First-principles data

When the (101) surface of MnAu4Ag (P4/mmm) (6.3 Å film) is calculated with vdW-DF-C09 (remark: not the ground state), the density of states within about 0.2 eV of the Fermi level is 0.377 states/eV per atom, the spin polarisation near the Fermi level is -23.22 % and the largest spin moment on one atom is 4.134 μB.
When NbTeSe (Cm, #8) is calculated with r2SCAN+D3(BJ)-ATM, the density of states within about 0.4 eV of the Fermi level is 0.729 states/eV per atom and the energy of mixing from NbSe2 and NbTe2 in the R3m structure is 7.988 meV/atom.
We ran MACE-MPA-0 (machine-learned potential) on K$_2$YO$_6$I (Fm-3m, #225) and found that its lowest optical phonon at the zone centre (negative if imaginary) is 91.98 cm⁻¹.
We ran SevenNet-l3i5 (machine-learned potential) on Pr$_2$O$_2$Te (I4/mmm, #139) and found that its volume is 22.1 Å³/atom. Measurements on Pr2O2Te (I4/mmm) find a volume of 21.16 Å³/atom (diffraction).
When the (11-20) surface of Mg2Cd3S3Se2 (R3m) (6.2 Å film) is calculated with r2SCAN, the theoretical smallest direct gap is 2.412 eV.
We ran PBEsol on a (110)-oriented film of SrCa$_4$Mg (thickness ≈ 8 Å, indices referred to the ordered cell, Ba substituted for the outermost Ca) and found that its mean distance to the nearest neighbour is 3.645 Å, its height between the outermost atoms is 6.514 Å and its distance from a replaced site to the nearest atom of the rest of the film is 3.463 Å.
We ran LDA on N$_\text{C}$ (next to 3 Nb and 1 Si) in TaNb$_2$SiC$_4$ (P3m1, #156) (1 out of 16) (remark: doubtful: it includes the strain energy of another functional's geometry) and found that its substitution energy is -2.50 eV.
When MnPt2Al4 (R-3m) is calculated with BEEF-vdW, the magnetic moment is 0.28 μB/atom.
When a neutral In-on-Pd antisite (site 1 of 2) in Pd3Au12In (P4/mmm) (32-atom cell, from the pure elements) is calculated with r2SCAN, the formation energy is -0.12 eV.
When V$_\text{Sr}^{0}$ in Sr$_2$OsH$_6$ (Fm-3m, #225) (cell size N$_{atoms}$ = 72) is calculated with HSE06, the theoretical widest gap near the Fermi level is 2.702 eV, the theoretical gap between filled and empty levels is 0.000 eV, the net spin moment of the cell is 2 μB and the largest spin moment on one atom is 0.256 μB.
We ran r2SCAN+SOC on the (11-20) surface plane of CdInSbS (R3m, #160) (t$_{film}$ = 11.0 Å) and found that its theoretical band gap is 1.12 eV.
When Sr2TaN3 (C2/c) is calculated with MACE-MPA-0 (machine-learned potential), the formation energy is -1.21 eV/atom.